Simulation summary

With HSE06 hybrid DFT, we obtain for Cs3BS3 in P21/c a calculated Eg^dir of 3.54 eV and a calculated fundamental gap including spin–orbit effects of 3.53 eV.
Calculations on SmZnAsO in P4/nmm with HSE06 hybrid DFT (remark: 4f levels left out) yield a calculated Eg^dir of 1.77 eV and a calculated fundamental gap including spin–orbit effects of 1.66 eV. In the lab, it shows a band gap of 1.9 eV (optical).
With r2SCAN0, we obtain for Ba3Lu4O9 in R32 a calculated Eg^dir of 5.76 eV, a density of 8.11 g cm⁻³ and an energy relative to competing phases of 10 meV atom⁻¹. In the lab, Ba3Lu4O9 (R3) shows a band gap of 5.64 eV (powder, diffuse reflectance).
With HSE06 hybrid DFT, we obtain for C4N6 in Cmce a calculated Eg^dir of 3.23 eV, a density of 1.20 g cm⁻³ and an energy relative to competing phases of 735 meV atom⁻¹.
Calculations on ZnAl2Te4 in I-4 with HSE06 hybrid DFT yield a calculated Eg^dir of 2.52 eV.
Calculations on MnBO3 in C2/c with r2SCAN+U yield a calculated Eg^dir of 0.62 eV.
With HSE06 hybrid DFT, we obtain for KTbTe4 in P4/nbm (remark: 4f levels left out) a calculated Eg^dir of 1.59 eV.
Calculations on Sr2FeN2 in P-1 with r2SCAN meta-GGA yield a calculated Eg^dir of 0.48 eV.